Computed values

Formula & Symmetry & System & Method & Remark & Result & measured \\
\hline
manganese monoxide & Cm & - & PET-OMat-S (machine-learned potential) & doubtful & average volume per atom 14.3 Å³/atom & MnO (Fm-3m): volume 10.97 Å³/atom (diffraction) \\
InF3 & R-3c & -3% biaxial strain in the (0001) plane, other dimensions held & PBE0@PBE & - & computed bandgap 7.24 eV & unstrained InF3 (R-3c): band gap 8.2 eV \\
Ag$_{2}$In$_{5}$ & C2/m & lattice parameters set to Cu$_{2}$In$_{5}$ values & PBEsol & - & ⟨d$_{NN}$⟩ 2.890 Å; mean Ag-site bond distance (CN = 6) 2.835 Å & - \\
Cs$_{2}$Hg$_{2}$Se$_{3}$ & C2/m & - & evGW0@PBEsol & - & computed bandgap 1.14 eV & - \\
Pt$_{3}$AgNi$_{4}$ & P2/m & - & PBEsol & - & DOS within ~0.2 eV of E$_{F}$ 1.273 states/eV per atom; near-E$_{F}$ spin polarization -63.44 %; maximum local spin moment 0.788 Bohr magnetons & - \\
Pt3Ag7 & C2/m & -0.75% biaxial strain in the (001) plane & HSE06 & - & DOS within ~0.2 eV of E$_{F}$ 0.256 states/eV per atom & - \\
Te2BiAsCl2 & Cm & - & PBEsol+D3(BJ) & doubtful: it includes the strain energy of another functional's geometry & ΔE$_{f}$ -0.46 eV atom⁻¹ & - \\
ordered Si$_{2.5}$Ge$_{0.5}$N$_{4}$ & Cc & - & HSE06 & - & computed minimum direct band gap 5.863 eV & - \\
In$_{3}$RbNa$_{2}$BiAs & P3m1 & - & r2SCAN & - & volumetric mass density 4.534 g/cc; ⟨d$_{NN}$⟩ 3.054 Å; a 5.514 Å; lattice parameter c 10.57 Å; mean In-site bond distance (CN = 11) 3.503 Å & - \\
NiRu7 & Fm-3m & - & r2SCAN & - & ΔE$_{f}$ 0.16 eV atom⁻¹ & - \\
Y$_{4}$Co$_{3}$Zn & Pmm2 & (010) biaxial strain, ε = -0.5% & PBEsol+DMFT & - & largest long-lived d-shell local moment in the paramagnetic state 0.354 Bohr magnetons; instantaneous d-shell moment (maximum over sites) 1.459 Bohr magnetons; QP mass enhancement 1.358 & - \\
VPd$_{3}$ & Fmmm & - & PBEsol & - & a 5.392 Å; unit-cell parameter b 5.398 Å; lattice parameter c 7.717 Å; volumetric mass density 10.95 g/cc; ⟨d$_{NN}$⟩ 2.696 Å; minimum first-shell coordination distance d$_{min}$ of V 2.696 Å & - \\
ordered In$_{0.4}$Ga$_{0.6}$As$_{0.8}$Sb$_{0.2}$ & I$\bar{4}$m2 & under uniaxial strain of +1% in the [100] direction & r2SCAN & - & strain energy per atom 0.730 meV atom⁻¹; uniaxial stress (tension positive) 0.928 GPa & - \\
NiPd3InSb & P3m1 & - & SCAN & - & DOS within ~0.2 eV of E$_{F}$ 0.540 states/eV per atom & - \\
Cs$_{4}$Na$_{4}$Tl$_{4}$BiSb$_{3}$ & R3m & - & PET-OMat-S (machine-learned potential) & - & ΔE$_{f}$ -0.32 eV atom⁻¹ & - \\
magnesium ferrite & Fd$\bar{3}$m & - & LDA & not the ground state & DOS within ~0.4 eV of E$_{F}$ 1.022 states/eV per atom; near-E$_{F}$ spin polarization -14.79 %; maximum local spin moment 3.397 Bohr magnetons & ordered moment 3.89 μB (spinel, for Fe, Fe3+ on tetrahedral A site, 14 mol% Mg on A sites, neutron diffraction) \\